Computed values

PET-OMAD-S+D3(BJ) (machine-learned potential) predicts that silver carbonate [No. 11] (+1.5% equibiaxial strain in (100)) has a lowest Γ-point phonon frequency excluding acoustic modes (imaginary reported as negative) of 19.13 cm-1. LDA gives MgCuSbBr [No. 123] a lowest Γ-point phonon frequency excluding acoustic modes (imaginary reported as negative) of -53.61 cm-1. MACE-MPA-0 (machine-learned potential) gives AgNa7O4 [No. 166] a lowest Γ-point phonon frequency excluding acoustic modes (imaginary reported as negative) of -104.1 cm-1. PBE+D3(BJ) predicts that 1T-HfS2 [P-3m1] (-0.5% biaxial strain in the (0001) plane) has a lowest Γ-point phonon frequency excluding acoustic modes (imaginary reported as negative) of 153.0 cm-1, a ⟨ε∞⟩ of 9.198 and a n_avg (long-wavelength limit, mean over directions) of 3.033. As measured, unstrained HfS2 (P-3m1) has an electronic permittivity of 6.2 (in the basal plane) and a refractive index of 2.49. r2SCAN+rVV10 gives ScPbPBr2 [No. 187] a lowest Γ-point phonon frequency excluding acoustic modes (imaginary reported as negative) of -61.47 cm-1. GFN1-xTB (tight binding) predicts that In4GaAlN6 [Cm] has a lowest Γ-point phonon frequency excluding acoustic modes (imaginary reported as negative) of 65.27 cm-1. PET-OMat-S (machine-learned potential) gives Cs2LiSbBr6 [No. 123] a lowest Γ-point phonon frequency excluding acoustic modes (imaginary reported as negative) of -71.18 cm-1. PET-OMat-S (machine-learned potential) predicts that IrCoAgAl [No. 216] has a lowest Γ-point phonon frequency excluding acoustic modes (imaginary reported as negative) of 128.6 cm-1.